Simulation summary

compound & space group & system & expt. & functional & remark & result \\
\hline
Hf$_2$Ni$_3$CuAl$_2$ & P3m1, trigonal & P = 6 GPa & - & r²SCAN & - & cell length a 4.037 angstrom; c 7.862 angstrom; theoretical density 9.737 g/cm3; mean nearest-neighbour distance 2.463 angstrom; smallest first-neighbour distance of aluminum 2.389 angstrom; longest Al–neighbour distance in the first coordination sphere 2.457 angstrom \\
In$_2$Ga$_5$P$_7$ & R3m, rhombohedral & uniaxial [0001] strain of +4.5% & - & r²SCAN & - & cell length a 3.911 angstrom; c 70.97 angstrom; theoretical density 4.213 g/cm3; mean nearest-neighbour distance 2.426 angstrom; smallest first-neighbour distance of gallium 2.404 angstrom; longest Ga–neighbour distance in the first coordination sphere 2.431 angstrom \\
K2Ca2SbBi & P4mm & - & - & HSE & - & cell length a 5.368 angstrom; c 8.381 angstrom; theoretical density 3.363 g/cm3; mean nearest-neighbour distance 3.313 angstrom \\
ordered In$_{0.6}$Al$_{0.4}$P$_{0.2}$Sb$_{0.8}$ & C2, monoclinic & biaxial ε$_∥$ = -3%, (001) plane & - & HSE & - & cell length a 13.46 angstrom; cell parameter along the b axis 6.063 angstrom; c 9.911 angstrom; theoretical density 5.189 g/cm3; mean nearest-neighbour distance 2.557 angstrom; smallest first-neighbour distance of antimony 2.638 angstrom \\
FeCu$_2$ & Fmmm, orthorhombic & biaxial ε$_∥$ = +0.75%, (001) plane & - & GGA-PBEsol & not the ground state & cell length a 3.506 angstrom; cell parameter along the b axis 3.545 angstrom; c 10.90 angstrom; theoretical density 8.973 g/cm3; mean nearest-neighbour distance 2.493 angstrom; smallest first-neighbour distance of copper 2.493 angstrom \\
C5H3ClN2O2 & P1 & at 8 GPa & C5H3ClN2O2 (P1): a = 3.76, b = 5.864, c = 7.019 Å (single crystal, 100 K, single-crystal X-ray diffraction, on the paper's own axes) & r2SCAN+D3(BJ) & - & cell length a 3.270 angstrom; cell parameter along the b axis 5.451 angstrom; c 6.620 angstrom; theoretical density 2.299 g/cm3; mean nearest-neighbour distance 1.220 angstrom; smallest first-neighbour distance of nitrogen 1.223 angstrom \\
NaNbS$_2$ & P$\bar{6}$m2, hexagonal & biaxial ε$_∥$ = -2%, (0001) plane & - & HSE & - & cell length a 3.317 angstrom; c 7.221 angstrom; theoretical density 4.344 g/cm3; mean nearest-neighbour distance 2.556 angstrom; smallest first-neighbour distance of sulfur 2.474 angstrom; longest S–neighbour distance in the first coordination sphere 2.474 angstrom \\
In$_2$Se$_5$ & Cc, monoclinic & uniaxial [100] strain of -2% & - & r2SCAN+D3(BJ) & - & cell length a 4.015 angstrom; cell parameter along the b axis 15.62 angstrom; c 12.32 angstrom; theoretical density 5.383 g/cm3; mean nearest-neighbour distance 2.497 angstrom; smallest first-neighbour distance of indium 2.545 angstrom \\
La$_3$GeS$_2$ & C2/m, monoclinic & chemically ordered, Immm & - & r²SCAN & - & cell length a 7.388 angstrom; cell parameter along the b axis 12.75 angstrom; c 4.291 angstrom; theoretical density 5.584 g/cm3; mean nearest-neighbour distance 3.008 angstrom \\
Zr2CrAg & P4/mmm & +2% biaxial strain in the (001) plane & - & r²SCAN & - & cell length a 3.288 angstrom; c 6.912 angstrom; theoretical density 7.608 g/cm3; mean nearest-neighbour distance 2.839 angstrom; smallest first-neighbour distance of chromium 2.776 angstrom; longest Cr–neighbour distance in the first coordination sphere 2.776 angstrom \\
ZrWS$_3$Se & Pm, monoclinic & - & - & r2SCAN+rVV10 & - & cell length a 5.991 angstrom; cell parameter along the b axis 3.439 angstrom; c 6.001 angstrom; theoretical density 6.046 g/cm3; mean nearest-neighbour distance 2.477 angstrom; angle between the a and c axes of the conventional cell 90.26 degrees \\
ZrTaMo$_2$S$_8$ & Pmm2, orthorhombic & biaxial ε$_∥$ = +1%, (010) plane & - & r2SCAN+rVV10 & - & cell length a 3.334 angstrom; cell parameter along the b axis 12.22 angstrom; c 5.827 angstrom; theoretical density 5.039 g/cm3; mean nearest-neighbour distance 2.446 angstrom; smallest first-neighbour distance of zirconium 2.516 angstrom \\
Ni$_2$CuIn$_2$ & P$\bar{3}$m1, trigonal & biaxial ε$_∥$ = +1.5%, (0001) plane & - & r²SCAN & - & cell length a 4.212 angstrom; c 5.247 angstrom; theoretical density 8.459 g/cm3; mean nearest-neighbour distance 2.527 angstrom; smallest first-neighbour distance of copper 2.545 angstrom; longest Cu–neighbour distance in the first coordination sphere 2.545 angstrom \\
Hf$_2$SnS$_5$Se & P3m1, trigonal & - & - & r2SCAN+D3(BJ) & - & cell length a 3.653 angstrom; c 17.83 angstrom; theoretical density 5.760 g/cm3; mean nearest-neighbour distance 2.560 angstrom \\
BaCu$_2$O$_3$ & Cmmm, orthorhombic & - & - & GGA-PBEsol & - & cell length a 3.961 angstrom; cell parameter along the b axis 11.53 angstrom; c 3.848 angstrom; theoretical density 5.904 g/cm3; mean nearest-neighbour distance 2.023 angstrom \\
V$_5$Pd & P4/mmm, tetragonal & biaxial ε$_∥$ = +1.6%, (001) plane & - & r²SCAN & - & cell length a 3.049 angstrom; c 8.888 angstrom; theoretical density 7.256 g/cm3; mean nearest-neighbour distance 2.579 angstrom; smallest first-neighbour distance of vanadium 2.541 angstrom; longest V–neighbour distance in the first coordination sphere 3.049 angstrom \\
C$_7$H$_4$Cl$_2$O & P2$_1$, monoclinic & - & a = 3.809, b = 14.889, c = 6.201 Å (single crystal, 120 K, single-crystal X-ray diffraction, on the paper's own axes) & HSE06+D3 & - & cell length a 3.887 angstrom; cell parameter along the b axis 14.92 angstrom; c 6.194 angstrom; theoretical density 1.618 g/cm3; mean nearest-neighbour distance 1.250 angstrom; angle between the a and c axes of the conventional cell 90.53 degrees \\
Cs$_2$Te$_3$ & Cmc2$_1$, orthorhombic & uniaxial [100] strain of -2% & - & r²SCAN & - & cell length a 8.535 angstrom; cell parameter along the b axis 12.45 angstrom; c 8.787 angstrom; theoretical density 4.616 g/cm3; mean nearest-neighbour distance 3.223 angstrom; smallest first-neighbour distance of cesium 3.848 angstrom \\
C$_{10}$H$_{18}$Br$_2$N$_4$S$_2$Sn & P$\bar{1}$, triclinic & - & a = 8.641, b = 7.236, c = 7.337 Å (293 K, X-ray diffraction, on the paper's own axes) & r2SCAN+D3(BJ) & - & cell length a 6.920 angstrom; cell parameter along the b axis 7.245 angstrom; c 8.656 angstrom; theoretical density 2.166 g/cm3; mean nearest-neighbour distance 1.217 angstrom \\
Ta$_3$Ru$_4$Cu & Pmmm, orthorhombic & uniaxial [001] strain of -2% & - & r²SCAN & - & cell length a 3.272 angstrom; cell parameter along the b axis 4.323 angstrom; c 8.474 angstrom; theoretical density 14.00 g/cm3; mean nearest-neighbour distance 2.623 angstrom; smallest first-neighbour distance of tantalum 2.541 angstrom \\
scandium dioxide (ScO$_2$) & C2/m, monoclinic & biaxial ε$_∥$ = +1.2%, (001) plane & - & HSE & - & cell length a 6.631 angstrom; cell parameter along the b axis 3.404 angstrom; c 5.675 angstrom; theoretical density 4.010 g/cm3; mean nearest-neighbour distance 1.874 angstrom; smallest first-neighbour distance of oxygen 1.427 angstrom \\
Zr$_2$TiPtS$_8$ & P2/m, monoclinic & uniaxial [010] strain of +1.2% & - & HSE06+D3 & - & cell length a 6.130 angstrom; cell parameter along the b axis 3.603 angstrom; c 11.61 angstrom; theoretical density 4.417 g/cm3; mean nearest-neighbour distance 2.471 angstrom; smallest first-neighbour distance of titanium 2.454 angstrom \\
NbMo2Pt2Al6 & Cm & - & - & r²SCAN & - & cell length a 9.257 angstrom; cell parameter along the b axis 3.768 angstrom; c 10.10 angstrom; theoretical density 8.219 g/cm3; mean nearest-neighbour distance 2.628 angstrom; angle between the a and c axes of the conventional cell 106.3 degrees \\
Nb2Pt3 & P3m1 & at 12 GPa & - & r²SCAN & - & cell length a 2.799 angstrom; c 22.93 angstrom; theoretical density 16.47 g/cm3; mean nearest-neighbour distance 2.734 angstrom; average distance from the Nb site to its 12 nearest neighbors 2.809 angstrom \\
NbSnPtTe$_6$ & R3, rhombohedral & biaxial ε$_∥$ = +2%, (0001) plane & - & r2SCAN+rVV10 & - & cell length a 7.342 angstrom; c 17.16 angstrom; theoretical density 7.288 g/cm3; mean nearest-neighbour distance 2.756 angstrom; smallest first-neighbour distance of niobium 2.769 angstrom; longest Nb–neighbour distance in the first coordination sphere 2.822 angstrom \\
Nb$_3$SnC & Cmcm, orthorhombic & - & - & r²SCAN & - & cell length a 3.307 angstrom; cell parameter along the b axis 11.44 angstrom; c 8.623 angstrom; theoretical density 8.337 g/cm3; mean nearest-neighbour distance 2.330 angstrom \\
inverse spinel dimagnesium titanate & Imma, orthorhombic & biaxial ε$_∥$ = -3%, (010) plane & unstrained Mg2TiO4 (Fd-3m): density 3.53 g/cm³ (298 K) & GGA-PBEsol & - & cell length a 5.752 angstrom; cell parameter along the b axis 6.080 angstrom; c 8.219 angstrom; theoretical density 3.709 g/cm3; mean nearest-neighbour distance 1.940 angstrom; smallest first-neighbour distance of magnesium 1.941 angstrom \\
V$_2$PdAuNi$_8$ & P$\bar{4}$m2, tetragonal & - & - & GGA-PBEsol & - & cell length a 4.619 angstrom; c 6.536 angstrom; theoretical density 10.42 g/cm3; mean nearest-neighbour distance 2.425 angstrom \\
In4Al2NP5 & Pm & - & - & r²SCAN & - & cell length a 6.860 angstrom; cell parameter along the b axis 3.964 angstrom; c 9.718 angstrom; theoretical density 4.287 g/cm3; mean nearest-neighbour distance 2.339 angstrom; angle between the a and c axes of the conventional cell 90.30 degrees \\
Pb$_3$STe$_2$ & Immm, orthorhombic & biaxial ε$_∥$ = +3%, (010) plane & - & HSE & - & cell length a 4.590 angstrom; cell parameter along the b axis 6.344 angstrom; c 13.85 angstrom; theoretical density 7.483 g/cm3; mean nearest-neighbour distance 3.137 angstrom; smallest first-neighbour distance of lead 3.093 angstrom \\
C$_6$H$_6$F$_8$O$_6$ & C2/c, monoclinic & P = 4 GPa & C6H6F8O6 (C2/c): a = 21.793, b = 5.254, c = 10.807 Å (single crystal, 293 K, single-crystal diffraction, on the paper's own axes) & rVV10 & - & cell length a 19.14 angstrom; cell parameter along the b axis 4.892 angstrom; c 10.06 angstrom; theoretical density 2.383 g/cm3; mean nearest-neighbour distance 1.237 angstrom; smallest first-neighbour distance of carbon 1.249 angstrom \\
NbNi$_2$ & Fd$\bar{3}$m, cubic & - & - & r²SCAN & - & cell length a 6.730 angstrom; theoretical density 9.164 g/cm3; mean nearest-neighbour distance 2.516 angstrom \\